{"formula": "Ru: the Ru(0001) surface with 4 Cl added, structure c27e5b", "xc": "Our DFT code (PBEsol)", "E − E_start [eV]": -3.25}
{"formula": "kagome metal CsTi3Bi5 (0001) surface", "xc": "PBE", "vacuum work function [eV]": 2.3}
{"formula": "layer of silicon 33.5 nm thick, doped with 3×10²⁰ cm⁻³ arsenic on a substrate with 5×10¹⁸ cm⁻³ boron and held at 1250 °C for 0.005 s with the interstitial concentration scaled by a factor of 5", "xc": "VASP (r²SCAN) with the Fermi model", "distance the dopant is driven in [nm]": 8.60, "electrical sheet resistance [Ω/sq]": 170, "profile abruptness at Xj [nm/decade]": 1.74, "electrically active impurity concentration at the surface [10¹⁹ cm⁻³]": 22.2}
{"formula": "thorium protactinium arsenide ThPa3As", "sg": "#139", "xc": "r2SCAN", "ρ [g/cc]": 13.37, "E_hull (compound itself excluded from the hull) [meV/atom]": 178, "crystal binding energy relative to isolated atoms [eV per atom]": 6.05, "N(EF) [per eV per atom]": 1.64}
{"formula": "B1 N1", "sg": "#216", "xc": "r²SCAN+rVV10", "volume per atom [Å^3/atom]": 6, "lab value": "volume = 5.91 Å³/atom (diffraction)"}
{"formula": "gadolinium platinum phosphide GdPtP", "sg": "#187", "xc": "r2SCAN", "volume per atom [Å^3/atom]": 19}
{"formula": "LuNiSi3", "sg": "I4mm", "case": "interstitial H", "xc": "r2SCAN", "binding energy of a single interstitial H atom [eV]": -1.02, "ΔV_rel(H_i) [Å^3]": 5.1, "change in the cell's net magnetic moment due to a single hydrogen interstitial [Bohr magnetons]": 0.00}
{"formula": "VCrSi4", "sg": "P6422", "xc": "r2SCAN", "calculated electronic band gap [eV]": 0.0}